First-principles data

Task: estimate the PBEsol result for Ti2ZrPb3O9 (Pmm2) (-1% biaxial strain parallel to (001)).
Answer: lattice constant a 3.918 Å, lattice constant b 11.65 Å, lattice constant c 4.387 Å, density 7.898 g/cm³, mean distance to the nearest neighbour 2.011 Å and shortest distance from Ti to its first shell of neighbours 1.752 Å

Task: estimate the PBEsol result for CoNiCuAl3 (Pm) (-2.25% biaxial strain in the (010) plane).
Answer: lattice constant a 6.340 Å, lattice constant b 2.957 Å, lattice constant c 7.983 Å, density 6.160 g/cm³, mean distance to the nearest neighbour 2.460 Å and shortest distance from Al to its first shell of neighbours 2.439 Å

Measurements on InTe (Fm-3m) find a = 6.16 Å (diffraction). Measurements on InTe (tetragonal, I4/mcm) find a density of 6.29 g/cm³.
Q: What does PBEsol give for rock-salt InTe?
A: The lattice constant a is 6.161 Å, the density is 6.885 g/cm³, the mean distance to the nearest neighbour is 3.081 Å, the shortest distance from In to its first shell of neighbours is 3.081 Å and the longest distance from In to its first shell of neighbours is 3.081 Å.

In the lab, TiSi2 (Fddd) shows a = 4.8, b = 8.268, c = 8.552 Å (diffraction, on the paper's own axes). In the lab, unstrained TiSi2 (Fddd) shows a density of 4.043 g/cm³.
Task: estimate the PBEsol result for C54-TiSi2 (+2.4% biaxial strain parallel to (001)).
Answer: lattice constant a 4.876 Å, lattice constant b 8.379 Å, lattice constant c 8.450 Å, density 4.003 g/cm³, mean distance to the nearest neighbour 2.532 Å and shortest distance from Ti to its first shell of neighbours 2.542 Å

Q: What does PBEsol give for NbTaTiC3 (P-3m1) (at 8 GPa)?
A: The lattice constant a is 3.089 Å, the lattice constant c is 15.09 Å, the density is 9.532 g/cm³, the mean distance to the nearest neighbour is 2.172 Å, the shortest distance from Ti to its first shell of neighbours is 2.147 Å and the longest distance from Ti to its first shell of neighbours is 2.168 Å.

Q: What does rev-vdW-DF2 give for GeO (Cmc21)?
A: The lattice constant a is 4.495 Å, the lattice constant b is 4.782 Å, the lattice constant c is 11.21 Å, the density is 4.887 g/cm³, the mean distance to the nearest neighbour is 1.955 Å and the shortest distance from O to its first shell of neighbours is 1.954 Å.

Q: What does PBEsol give for ordered Ga0.5In0.5As0.5Sb0.5 (C2/m) (at 2 GPa)?
A: The lattice constant a is 5.891 Å, the lattice constant b is 5.584 Å, the lattice constant c is 6.019 Å, the density is 7.256 g/cm³, the mean distance to the nearest neighbour is 2.792 Å and the shortest distance from Ga to its first shell of neighbours is 2.792 Å.

Task: estimate the r2SCAN result for PbSn2Si (R3m) (-1% axial strain in the [0001] direction).
Answer: lattice constant a 4.532 Å, lattice constant c 21.94 Å, density 6.035 g/cm³, mean distance to the nearest neighbour 2.681 Å, shortest distance from Pb to its first shell of neighbours 2.740 Å and longest distance from Pb to its first shell of neighbours 2.904 Å

Q: What does PBEsol give for InLiO (P4/mmm)?
A: The lattice constant a is 2.983 Å, the lattice constant c is 4.461 Å, the density is 5.762 g/cm³ and the mean distance to the nearest neighbour is 2.150 Å.

Task: estimate the PBE result for NiTi7Si8 (Cm).
Answer: lattice constant a 9.924 Å, lattice constant b 7.227 Å, lattice constant c 6.574 Å, density 4.356 g/cm³, mean distance to the nearest neighbour 2.465 Å and β of the conventional cell 90.05 °

Task: estimate the PBEsol result for TiHf2N3 (C2/m) (-2% axial strain in the [001] direction).
Answer: lattice constant a 13.63 Å, lattice constant b 3.154 Å, lattice constant c 6.102 Å, density 11.62 g/cm³, mean distance to the nearest neighbour 2.166 Å and shortest distance from Ti to its first shell of neighbours 2.129 Å

Task: estimate the rev-vdW-DF2 result for ordered SnS0.5Se0.5 (Amm2) (-3% biaxial strain parallel to (001)).
Answer: lattice constant a 4.068 Å, lattice constant b 4.061 Å, lattice constant c 11.78 Å, density 5.949 g/cm³, mean distance to the nearest neighbour 2.700 Å and shortest distance from Sn to its first shell of neighbours 2.638 Å

Task: estimate the PBE result for GaIn5N6 (P3m1) (+3% biaxial strain in the (11-20) plane).
Answer: lattice constant a 3.585 Å, lattice constant c 17.68 Å, density 6.309 g/cm³, mean distance to the nearest neighbour 2.147 Å, shortest distance from In to its first shell of neighbours 2.183 Å and longest distance from In to its first shell of neighbours 2.249 Å

Q: What does PBEsol give for ordered Ga0.5Al1.5O3 (Cm) (+1.6% axial strain in the [001] direction)?
A: The lattice constant a is 11.85 Å, the lattice constant b is 2.961 Å, the lattice constant c is 5.772 Å, the density is 4.174 g/cm³, the mean distance to the nearest neighbour is 1.805 Å and the shortest distance from Al to its first shell of neighbours is 1.767 Å.

Q: What does PBE give for AlGa2In3N6 (Cm) (at 12 GPa)?
A: The lattice constant a is 12.14 Å, the lattice constant b is 3.286 Å, the lattice constant c is 7.906 Å, the density is 6.487 g/cm³, the mean distance to the nearest neighbour is 1.970 Å and the shortest distance from Al to its first shell of neighbours is 1.871 Å.

Task: estimate the PBE+D3(BJ) result for Sn5CdO6 (Pmm2).
Answer: lattice constant a 3.847 Å, lattice constant b 11.43 Å, lattice constant c 4.672 Å, density 6.481 g/cm³, mean distance to the nearest neighbour 2.196 Å and shortest distance from O to its first shell of neighbours 2.161 Å